rock-salt scandium bismuthide | rev-vdW-DF2 | volume 27.6 Å3/atom
GeSi2N4 [P21/m], +0.8% uniaxial strain along [010] | DFT (PBEsol) | strain energy 0.938 meV per atom | uniaxial normal stress (compression negative) 3.516 GPa
Co2Cs2F9Rb [No. 194] | PBE+U | lattice parameter a 6.293 Å | c-axis length 15.10 Å
GeO4Si [No. 216] | DFT (PBE) (remark: doubtful) | direction-averaged hole mass m_h (harmonic mean) 1.732 m_e
PbSc4Te7 [No. 164] | DFT (PBE) | electron effective mass m* 0.75 m_e
C2VZr [No. 123] | MACE-MPA-0 (machine-learned potential) | enthalpy of formation -0.47 eV atom⁻¹
SnCN2H5Cl3 [Amm2] | revPBE | theoretical band gap 1.64 eV
C2N3Nb5 [No. 166] | PET-OMAD-S (machine-learned potential) | bulk elastic modulus 283 GPa
BaLiTeF [P4/nmm], -2.4% biaxial strain in the (110) plane, other dimensions held | DFT (PBE) | theoretical minimum vertical band gap 2.612 eV
As2In7P5 [No. 160] | GFN1-xTB (tight binding) | volume 27.0 Å3/atom
HfN3NbTi [No. 156], -2.4% biaxial strain in the (0001) plane | DFT (PBEsol) | electronic density of states near the Fermi level (within about 0.2 eV) 0.381 states/eV per atom | strain energy 17.50 meV per atom | ⟨σ_∥⟩ (tension positive) -11.31 GPa
CdCu [No. 221], +0.5% biaxial strain in the (001) plane | r2SCAN meta-GGA (remark: without LO-TO splitting) | highest-frequency Γ mode without LO–TO splitting 162 1/cm
GaSb (gallium antimonide), on the lattice of InSb | r2SCAN meta-GGA (remark: without LO-TO splitting) | highest-frequency Γ mode without LO–TO splitting 170 1/cm [observed: unstrained GaSb (zinc blende, F-43m): highest zone-centre phonon 225.6 cm⁻¹ (Raman scattering)]
As5GaIn6Sb2 [No. 160] | DFT (PBEsol) | enthalpy of formation -0.14 eV atom⁻¹
InGa2AlP4 [P-4m2], +4.5% uniaxial strain along [001] | DFT (PBEsol) (remark: doubtful) | direction-averaged optical dielectric constant 10.52 | directionally averaged long-wavelength refractive index 3.243
Fe3Ni5Pt8 [No. 38] | EAM (force field) | Hill shear modulus 55.59 GPa | E_VRH 153.4 GPa